Computed values

Q: What does rVV10 give for ordered Sn$_{0.5}$Ge$_{0.5}$S in #26?
A: The shear modulus (Hill average) is 18.91 GPa, the Young's modulus (Hill average) is 47.33 GPa, the Poisson's ratio (Hill average) is 0.252 and the hole mass (harmonic mean over directions) is 0.719 m_e.

Q: What does SevenNet-0 (machine-learned potential) give for B1 InN?
A: The shear modulus (Hill average) is 68.11 GPa, the Young's modulus (Hill average) is 179.5 GPa, the elastic constant C11 is 236.3 GPa, the elastic constant C12 is 128.5 GPa, the elastic constant C44 is 79.65 GPa and the Poisson's ratio (Hill average) is 0.318.

Q: What does PET-OMat-S (machine-learned potential) give for TiPtSi2 in Pmmm (remark: doubtful: it relaxed to a cell whose proportions differ from the given one's by over 8%)?
A: The shear modulus (Hill average) is 25.76 GPa, the Young's modulus (Hill average) is 73.13 GPa, the Poisson's ratio (Hill average) is 0.419, the longitudinal speed of sound in a polycrystal is 4.628 km/s, the transverse speed of sound in a polycrystal is 1.725 km/s and the elastic Debye temperature is 239.9 K.

Q: What does GFN1-xTB (tight binding) give for InGaAlP$_3$ in #156?
A: The shear modulus (Hill average) is 33.07 GPa, the Young's modulus (Hill average) is 85.90 GPa, the elastic constant C11 is 119.1 GPa, the elastic constant C12 is 48.60 GPa, the elastic constant C13 is 42.39 GPa and the elastic constant C33 is 135.7 GPa.

Q: What does SevenNet-l3i5 (machine-learned potential) give for Mn$_2$PtNi$_5$ in #123?
A: The shear modulus (Hill average) is 67.62 GPa, the Young's modulus (Hill average) is 179.8 GPa, the elastic constant C11 is 295.2 GPa, the elastic constant C12 is 94.06 GPa, the elastic constant C13 is 144.0 GPa and the elastic constant C33 is 229.0 GPa.

Task: estimate the MACE-MPA-0 (machine-learned potential) result for ZrHf$_5$C$_6$ in #12.
Answer: shear modulus (Hill average) 200.6 GPa, Young's modulus (Hill average) 487.1 GPa, Poisson's ratio (Hill average) 0.214, longitudinal speed of sound in a polycrystal 6.917 km/s, transverse speed of sound in a polycrystal 4.173 km/s and elastic Debye temperature 589.0 K

Task: estimate the PET-OMAD-S (machine-learned potential) result for ordered AlP$_{0.5}$As$_{0.5}$ in #115.
Answer: shear modulus (Hill average) 38.49 GPa, Young's modulus (Hill average) 98.80 GPa, elastic constant C11 137.0 GPa, elastic constant C12 34.17 GPa, elastic constant C13 58.57 GPa and elastic constant C33 108.3 GPa

Q: What does MACE-MPA-0 (machine-learned potential) give for MgCd$_3$Zn$_2$O$_6$ in #156 (P3m1 site ordering, fraction of unlike pairs = 12%)?
A: The shear modulus (Hill average) is 26.39 GPa, the Young's modulus (Hill average) is 72.82 GPa, the elastic constant C11 is 134.2 GPa, the elastic constant C12 is 76.59 GPa, the elastic constant C13 is 79.40 GPa and the elastic constant C33 is 174.8 GPa.

Task: estimate the r²SCAN result for fluoroperovskite CsCaF$_3$.
Answer: shear modulus (Hill average) 31.30 GPa, Young's modulus (Hill average) 79.11 GPa, elastic constant C11 114.4 GPa, elastic constant C12 26.42 GPa and elastic constant C44 24.86 GPa
When it is measured, the shear modulus is 30.6 GPa (Voigt average of measured elastic constants), the C11 is 102 GPa, the C12 is 25.3 GPa and the C44 is 25.5 GPa.

Task: estimate the GGA-PBE result for Sc$_2$O$_2$Se in #139.
Answer: shear modulus (Hill average) 27.46 GPa, Young's modulus (Hill average) 75.28 GPa, elastic constant C11 223.4 GPa, elastic constant C12 58.73 GPa and elastic constant C13 37.45 GPa

Task: estimate the r²SCAN result for ordered Ga$_{0.75}$Al$_{0.25}$P in #115.
Answer: shear modulus (Hill average) 56.13 GPa, Young's modulus (Hill average) 139.0 GPa, elastic constant C11 173.5 GPa, elastic constant C12 30.01 GPa and elastic constant C13 62.27 GPa

Q: What does Stillinger-Weber (force field) give for ordered ZnS$_{0.625}$Se$_{0.375}$ in #156?
A: The shear modulus (Hill average) is 30.32 GPa, the Young's modulus (Hill average) is 81.18 GPa, the elastic constant C11 is 124.4 GPa, the elastic constant C12 is 63.81 GPa, the elastic constant C13 is 61.17 GPa and the elastic constant C33 is 134.7 GPa.

Q: What does r²SCAN give for Al$_5$N$_4$As in #82?
A: The shear modulus (Hill average) is 97.76 GPa, the Young's modulus (Hill average) is 245.3 GPa, the elastic constant C11 is 268.8 GPa, the elastic constant C12 is 95.70 GPa and the elastic constant C13 is 128.6 GPa.

Task: estimate the Tersoff (force field) result for cubic diamond (C).
Answer: shear modulus (Hill average) 571.8 GPa, Young's modulus (Hill average) 1202 GPa, elastic constant C11 1088 GPa, elastic constant C12 125.2 GPa, elastic constant C44 641.3 GPa and Poisson's ratio (Hill average) 0.051
In experiments on it, the shear modulus is 540 GPa (diamond), the Young's modulus is 1140 GPa (diamond), the C11 is 1076.4 GPa (cubic, 298 K), the C12 is 124 GPa (diamond, single crystal, 298 K), the C44 is 576 GPa (diamond, 300 K) and the Poisson's ratio is 0.07 (diamond, indenter).

Q: What does SevenNet-0 (machine-learned potential) give for Mg$_3$Co$_5$O$_8$ in #6 (remark: not the ground state)?
A: The shear modulus (Hill average) is 28.62 GPa, the Young's modulus (Hill average) is 79.16 GPa, the Poisson's ratio (Hill average) is 0.383, the longitudinal speed of sound in a polycrystal is 6.002 km/s, the transverse speed of sound in a polycrystal is 2.614 km/s and the elastic Debye temperature is 381.0 K.

Task: estimate the LDA result for ordered SnS$_{0.5}$Se$_{0.5}$ in #123.
Answer: shear modulus (Hill average) 31.47 GPa, Young's modulus (Hill average) 80.78 GPa, elastic constant C11 103.6 GPa, elastic constant C12 69.28 GPa, elastic constant C13 13.51 GPa and elastic constant C33 159.3 GPa

Q: What does PET-OMat-S (machine-learned potential) give for β-Si$_3$N$_4$ in #176?
A: The shear modulus (Hill average) is 117.8 GPa, the Young's modulus (Hill average) is 302.1 GPa, the elastic constant C11 is 399.9 GPa, the elastic constant C12 is 174.9 GPa, the elastic constant C13 is 106.3 GPa and the elastic constant C33 is 507.1 GPa.
In the lab, it shows a shear modulus of 121 GPa (ceramic, hot-pressed NC-132, with sintering additive, uncorroded), a Young's modulus of 300 GPa (ceramic, hot-pressed, fully dense), a C11 of 438 GPa (β, gas-pressure sintered polycrystal, single-crystal constants derived from X-ray elastic constants via Kröner model, X-ray diffraction), a C12 of 195 GPa (β, single crystal), a C13 of 120 GPa (β) and a C33 of 600 GPa (β).

Task: estimate the MACE-MPA-0 (machine-learned potential) result for ScNbC2 in P4/mmm.
Answer: shear modulus (Hill average) 156.2 GPa, Young's modulus (Hill average) 381.6 GPa, highest zone-centre vibration of the computed cell 635.9 cm⁻¹, Poisson's ratio (Hill average) 0.221, longitudinal speed of sound in a polycrystal 8.804 km/s and transverse speed of sound in a polycrystal 5.266 km/s

Task: estimate the PET-OMat-S (machine-learned potential) result for CeCrAsS in #129.
Answer: shear modulus (Hill average) 30.95 GPa, Young's modulus (Hill average) 73.81 GPa, Poisson's ratio (Hill average) 0.193, longitudinal speed of sound in a polycrystal 3.667 km/s, transverse speed of sound in a polycrystal 2.263 km/s and elastic Debye temperature 271.3 K

Q: What does PET-OMat-S (machine-learned potential) give for ZrNiSi$_2$ in #123?
A: The shear modulus (Hill average) is 55.10 GPa, the Young's modulus (Hill average) is 144.8 GPa, the elastic constant C11 is 178.6 GPa, the elastic constant C12 is 114.8 GPa, the elastic constant C13 is 92.33 GPa and the elastic constant C33 is 211.0 GPa.

Q: What does MACE-MPA-0 (machine-learned potential) give for LiZnN in F-43m?
A: The shear modulus (Hill average) is 80.70 GPa, the Young's modulus (Hill average) is 198.0 GPa, the elastic constant C11 is 256.6 GPa, the elastic constant C12 is 52.86 GPa, the elastic constant C44 is 69.02 GPa and the Poisson's ratio (Hill average) is 0.227.

Q: What does PET-MAD-S 1.6 (machine-learned potential) give for W$_2$MoHfSi$_5$ in #8?
A: The shear modulus (Hill average) is 92.82 GPa, the Young's modulus (Hill average) is 240.4 GPa, the Poisson's ratio (Hill average) is 0.295, the longitudinal speed of sound in a polycrystal is 5.674 km/s, the transverse speed of sound in a polycrystal is 3.060 km/s and the elastic Debye temperature is 416.4 K.

Task: estimate the GGA-PBEsol result for MnFe$_2$Si in #225 (remark: doubtful).
Answer: shear modulus (Hill average) 78.98 GPa, Young's modulus (Hill average) 215.5 GPa and Poisson's ratio (Hill average) 0.364

Q: What does CHGNet 0.3.0 (machine-learned potential) give for NaCl-type CdS?
A: The shear modulus (Hill average) is 15.88 GPa, the Young's modulus (Hill average) is 44.52 GPa, the elastic constant C11 is 102.0 GPa, the elastic constant C12 is 61.87 GPa, the elastic constant C44 is 13.57 GPa and the Poisson's ratio (Hill average) is 0.401.
Experimentally, CdS (P63mc) has a shear modulus of 15 GPa. Experimentally, CdS (hexagonal, P63mc) has a Young's modulus of 42 GPa (293 K, polycrystal average from single-crystal data) and a Poisson's ratio of 0.38 (polycrystal, 293 K).

Q: What does SevenNet-l3i5+D3(BJ) (machine-learned potential) give for t-HfO$_2$?
A: The shear modulus (Hill average) is 67.25 GPa, the Young's modulus (Hill average) is 179.9 GPa, the energy relative to the Pca21 structure is 27.19 meV/atom and the Poisson's ratio (Hill average) is 0.337.
Measurements on HfO2 (P21/c) find a shear modulus of 109.2 GPa (powder, sonic resonance at room temperature). Measurements on HfO2 (monoclinic, P21/c) find a Young's modulus of 240 GPa (298 K). Measurements on HfO2 (phase not stated) find a Poisson's ratio of 0.2.

Q: What does SevenNet-l3i5 (machine-learned potential) give for Ag$_2$Sb$_8$O$_{21}$ in #12?
A: The shear modulus (Hill average) is 51.17 GPa, the Young's modulus (Hill average) is 139.3 GPa, the Poisson's ratio (Hill average) is 0.362, the longitudinal speed of sound in a polycrystal is 5.896 km/s, the transverse speed of sound in a polycrystal is 2.745 km/s and the elastic Debye temperature is 401.6 K.

Task: estimate the GFN1-xTB (tight binding) result for ordered Sn$_{0.25}$Ge$_{0.125}$Si$_{0.625}$ in #35.
Answer: shear modulus (Hill average) 32.23 GPa and Young's modulus (Hill average) 83.92 GPa

Q: What does MACE-MPA-0 (machine-learned potential) give for CaBi$_2$O$_6$ in #136?
A: The shear modulus (Hill average) is 43.55 GPa, the Young's modulus (Hill average) is 113.4 GPa, the elastic constant C11 is 121.4 GPa, the elastic constant C12 is 78.51 GPa, the elastic constant C13 is 69.65 GPa and the elastic constant C33 is 191.5 GPa.

Task: estimate the GFN1-xTB (tight binding) result for InGa$_5$P$_3$As$_3$ in #156.
Answer: shear modulus (Hill average) 27.67 GPa, Young's modulus (Hill average) 72.72 GPa, elastic constant C11 106.1 GPa, elastic constant C12 47.97 GPa, elastic constant C13 41.26 GPa and elastic constant C33 113.6 GPa

Task: estimate the MACE-MPA-0 (machine-learned potential) result for GaAlAsSb in P3m1.
Answer: shear modulus (Hill average) 27.79 GPa, Young's modulus (Hill average) 72.04 GPa, elastic constant C11 94.75 GPa, elastic constant C12 41.79 GPa, elastic constant C13 34.53 GPa and elastic constant C33 120.1 GPa

Task: estimate the PET-OMat-S (machine-learned potential) result for CuSrH$_3$ in #221.
Answer: shear modulus (Hill average) 40.83 GPa, Young's modulus (Hill average) 101.5 GPa, elastic constant C11 107.8 GPa, elastic constant C12 44.83 GPa, elastic constant C44 48.56 GPa and Poisson's ratio (Hill average) 0.243

Task: estimate the PET-MAD-S 1.6+D3(BJ) (machine-learned potential) result for Sn3S2Se4 in R3.
Answer: shear modulus (Hill average) 20.00 GPa, Young's modulus (Hill average) 50.97 GPa, elastic constant C11 112.8 GPa, elastic constant C12 40.89 GPa, elastic constant C13 14.76 GPa and elastic constant C33 35.76 GPa